Computed values

Within SevenNet-0 (machine-learned potential), Ca2Rh in I4/mmm (remark: doubtful: it relaxed to a cell whose proportions differ from the given one's by over 8%; without LO-TO splitting) is found to have an ω_max(Γ) of 221 cm^-1.
AuCu4 in I4/m, #87 was studied in AM05, where its mean atomic volume equals 13 Å³ per atom.
AgCaCoH6 in F-43m, #216 was studied in evGW0@r2SCAN, where its calculated band-gap energy equals 3.4 eV.
half-Heusler HfRhAs in F-43m was studied in r²SCAN (remark: doubtful: two programs disagree under PBEsol), where its electron effective mass equals 0.22 mₑ.
CsLaSSe in R3m, #160 was studied in r²SCAN, where its softest optical mode frequency at q = 0 (negative if unstable) equals 53.48 cm^-1, its directionally averaged lattice thermal conductivity κL at 300 K equals 2.142 W/(m K), its in-plane (⊥ c) lattice thermal conductivity at 300 K equals 2.486 W/(m K), its κph ∥ c at 300 K equals 1.452 W/(m K) and its mean κ_lat of the monoisotopic crystal at T = 300 K equals 2.151 W/(m K).
Hf2ZrIn9 in Fmmm, #69 was studied in PET-OMat-S (machine-learned potential), where its formation energy per atom equals -0.1 eV per atom.
Sr2AgAu4Sb3 in P-4m2, #115 was studied in HSE06, where its formation energy per atom equals -0.6 eV per atom.
When MgTe (wurtzite, P63mc) is measured, the density is 3.85 g/cm³. MgTe in Pmmn was studied in r²SCAN, where its cell length a equals 4.560 Å, its cell parameter along the b axis equals 14.07 Å, its lattice parameter c equals 6.747 Å, its volumetric mass density equals 3.497 g/cm^3 and its mean NN distance equals 2.786 Å.
Within HSE06, GaScIn2N4 in Cm, #8 (biaxial ε∥ = -2%, (100) plane) is found to have a calculated Eg^dir of 2.889 eV, a ΔE vs. the undeformed cell of 13.89 meV atom⁻¹ and an average in-plane normal stress (+ tensile, − compressive) of -10.06 GPa.
Within vdW-DF-cx, AuCuZn in P3m1, #156 is found to have a DOS near EF (about ±0.2 eV) of 0.285 states/eV per atom and an average Fermi velocity of 10.97 10⁵ m/s.
Within DD-RSH-CAM+SOC, Na2SiTeO6 in R3, #146 is found to have a calculated band-gap energy of 7.7 eV.
When unstrained Ag3Al (P4332) is measured, the resistivity is 36.4 μΩ cm (298 K, printed as conductivity). Within r²SCAN, Ag3Al in Cmmm, #65 (same cell size and shape as Zn3Al) is found to have a room-temperature resistivity of 4 μΩ cm.
Within HSE06, CaMgTi4O8 in Amm2, #38 is found to have a bulk modulus B of 201 GPa.
Within HSE06, Ru3AlNi2 in P3m1, #156 is found to have a calculated band-gap energy of 0.0 eV.
Within r²SCAN, AuGaS2 in P42/m, #84 is found to have a mean atomic volume of 29 Å³ per atom.
Within PBEsol, Sc2HfN2 in R-3m, #166 is found to have a formation energy per atom of -1.6 eV per atom.
GaBr2I in C2/m, #12 (at 1 GPa) was studied in LDA, where its mean atomic volume equals 32 Å³ per atom.
In3Al2P2Sb3 in R3m, #160 was studied in PBEsol (remark: without LO-TO splitting), where its ω_max(Γ) equals 416 cm^-1.
As measured, AuCu (fcc, Fm-3m) has a Young's modulus of 102.97 GPa (polycrystal). Within r²SCAN, L11 AuCu is found to have a DOS near EF (about ±0.2 eV) of 0.293 states/eV per atom, an average Fermi velocity of 11.63 10⁵ m/s, an isotropic shear modulus μ (Hill approximation) of 31.06 GPa, an aggregate Young's modulus Y (VRH) of 87.25 GPa, a Hill-averaged Poisson ratio of 0.405 and a longitudinal sound speed in the polycrystalline material of 3.655 km s⁻¹.
Sr2RuAgN in P4/mmm, #123 was studied in HSE06, where its bulk modulus B equals 68 GPa.
ZrNbMo2N4 in Pmm2, #25 was studied in WC, where its DOS near EF (about ±0.2 eV) equals 0.296 states/eV per atom.
Within HSE06, LiAg2NbSe3S in Cm, #8 is found to have a volumetric mass density of 4.047 g/cm^3, a mean NN distance of 2.432 Å, a cell length a of 8.786 Å, a cell parameter along the b axis of 8.607 Å, a lattice parameter c of 6.347 Å and an angle between the a and c axes of the conventional cell of 91.96 °.
Within PBEsol+U, LaMg6In2 in P4/mmm (on the lattice of SrMg6In2) is found to have a calculated band-gap energy of 0.0 eV.
Within PBEsol, MoFe3Si2 in P4/mmm, #123 (+1.6% strain along the [001] axis, no transverse cell relaxation) is found to have a DOS near EF (about ±0.2 eV) of 0.622 states/eV per atom, a ΔE vs. the undeformed cell of 3.904 meV atom⁻¹ and a uniaxial stress σ (positive in tension) of 6.527 GPa.
Zn4SnSiO8 in I-4, #82 was studied in ωB97X, where its calculated band-gap energy equals 8.6 eV.
PdNiO2 in R-3m, #166 (biaxial ε∥ = +0.5%, (0001) plane) was studied in LDA, where its DOS near EF (about ±0.2 eV) equals 0.615 states/eV per atom, its average Fermi velocity equals 3.136 10⁵ m/s, its ΔE vs. the undeformed cell equals 0.429 meV atom⁻¹ and its average in-plane normal stress (+ tensile, − compressive) equals 1.658 GPa.
Experimentally, unstrained HgS (P3221) has a volume of 23.55 Å³/atom (diffraction). α-HgS (biaxial ε∥ = +0.8%, (11-20) plane) was studied in PBEsol+D3, where its mean atomic volume equals 20 Å³ per atom.
Within WC, La2PdCuGe2 in P-6m2, #187 is found to have a DOS near EF (about ±0.2 eV) of 0.591 states/eV per atom.
NaSr2InI2Br4 in P1, #1 (at 2 GPa) was studied in r²SCAN (remark: without LO-TO splitting), where its ω_max(Γ) equals 185 cm^-1.
Experimentally, CdP4 (P21/c) has a density of 3.9 g/cm³ (monoclinic) and a = 5.27, b = 5.19, c = 7.66 Å (X-ray diffraction, on the paper's own axes). CdP4 in P21/c, #14 was studied in r²SCAN, where its volumetric mass density equals 3.793 g/cm^3, its mean NN distance equals 2.276 Å, its cell length a equals 5.289 Å, its cell parameter along the b axis equals 5.176 Å, its lattice parameter c equals 7.661 Å and its angle between the a and c axes of the conventional cell equals 99.39 °.
Al4NP2As in P-4m2, #115 was studied in PBEsol (remark: without LO-TO splitting), where its ω_max(Γ) equals 504 cm^-1.
Within mBJ, LaGeNO2 in Imma, #74 is found to have an electron effective mass of 0.54 mₑ.